Within HISS, Mo4NbW [P3m1, #156] is found to have a density of states within about 0.2 eV of the Fermi energy of 0.365 states/eV per atom. Experimentally, IrNb (P4/mmm) has a volume of 15.65 Å³/atom (diffraction). Within r2SCAN, CuAu-type IrNb is found to have a V/N of 16 Å^3/atom. Within SG4, dehydroxylated pyrophyllite (Al2O11Si4) is found to have a computed lowest direct bandgap of 4.424 eV. As2La3Se [Immm, #71] was studied in SevenNet-0 (machine-learned potential) (remark: without LO-TO splitting), where its maximum zone-center phonon frequency (no LO-TO splitting) equals 154 cm-1. Within HSEsol, CuPRu [F-43m, #216] is found to have a computed VBM–CBM gap of 0.0 eV. Within HSE06, CsPbCO3F [P-6m2] (+1.5% biaxial strain in the (0001) plane, other dimensions held) is found to have an average nearest-neighbor distance of 1.898 Å, a minimum first-shell coordination distance d_min of C of 1.284 Å and a distance from C to its farthest first-shell neighbor of 1.284 Å. Within r2SCAN, gadolinium pyrosilicate (Gd2Si2O7) [C2/m, #12] (+1.5% (100) biaxial strain) is found to have a frequency of the lowest Γ-point optical mode (negative values denote imaginary frequencies) of 77.71 cm-1. TaIrSi [F-43m] (-1.5% biaxial strain in the (001) plane) was studied in HSE06, where its computed lowest direct bandgap equals 1.760 eV.